compound & space group & case & observed & functional & remark & E$_{f}$ [eV per atom] \\
\hline
Co6PdPtSi8 & R3 & - & - & DFT (PBE) & - & -0.5 \\
wurtzite cadmium oxide & - & - & CdO (cubic, Fm-3m): formation enthalpy = -258.4 kJ/mol (298 K) & DFT-LDA & doubtful: it includes the strain energy of another functional's geometry & -1.2 \\
ordered Ta$_{0.5}$Nb$_{0.5}$Se$_{0.25}$S$_{0.75}$Te & - & sheet & - & PBE+rVV10L & doubtful: it includes the strain energy of another functional's geometry & -0.7 \\
CsRb5Au2Ge8 & Pmm2 & - & - & DFT (PBEsol) & - & -0.3 \\
TiHf$_{2}$NbC$_{4}$ & C2/m & - & - & DFT (PBEsol) & - & -0.9 \\
ordered In$_{0.5}$Ga$_{0.5}$Sb & P3m1 & - & - & PET-OMat-S (machine-learned potential) & - & -0.1 \\
Sc$_{2}$Al$_{2}$SiO$_{8}$ & C2/m & - & - & r2SCAN meta-GGA & doubtful: it includes the strain energy of another functional's geometry & -3.3 \\
Al$_{3}$Se$_{2}$S & - & sheet & - & PBEsol+D3(BJ) & doubtful: it includes the strain energy of another functional's geometry & -0.6 \\
lithium bismuthate (LiBiO$_{3}$) & R$\bar{3}$ & - & - & PBEsol+D3(BJ) & doubtful: it includes the strain energy of another functional's geometry & -1.3 \\
Ti$_{2}$RuCu & P4/mmm & - & - & r2SCAN meta-GGA & - & -0.4 \\
RuPtGeSi & P21 & - & - & revPBE & doubtful: it includes the strain energy of another functional's geometry & -0.3 \\
Pb5S4Se & R-3m & - & - & DFT (PBE) & doubtful: it includes the strain energy of another functional's geometry & -0.5 \\
gamma-lithium boron nitride & - & - & Li3BN2 (P42/mnm): formation enthalpy = -534.5 kJ/mol (high-temperature oxide melt drop solution calorimetry) & DFT (PBEsol) & - & -0.9 \\
Hf2NbTi2C5 & R3m & - & - & DFT (PBE) & - & -0.9 \\
TiMoWSnS$_{8}$ & P$\bar{1}$ & - & - & DFT (PBE) & - & -0.7 \\
LiInO2 & I41/amd & - & - & SevenNet-l3i5 (machine-learned potential) & - & -1.7 \\
Ag$_{5}$NiSn$_{2}$ & Pmm2 & - & - & DFT (PBE) & doubtful: it includes the strain energy of another functional's geometry & 0.1 \\
Ga$_{2}$AlSb$_{2}$As & Cm & - & - & r2SCAN meta-GGA & doubtful: it includes the strain energy of another functional's geometry & -0.3 \\
HfPtSi$_{2}$ & Pmn2$_{1}$ & - & - & PET-OMAD-S (machine-learned potential) & - & -0.7 \\
CoNiGeSi & P4mm & - & - & PET-OMat-S (machine-learned potential) & - & -0.3 \\
Pb$_{2}$Si$_{3}$C$_{5}$ & C2 & - & - & DFT (PBE) & - & 0.5 \\
HfTaTe$_{4}$ & P2/m & - & - & rev-vdW-DF2 & - & -0.5 \\
VCoSi & F$\bar{4}$3m & - & - & r2SCAN meta-GGA & - & -0.5 \\
HfMoZrTi2N5 & Cm & - & - & PET-OMAD-S (machine-learned potential) & - & -1.6 \\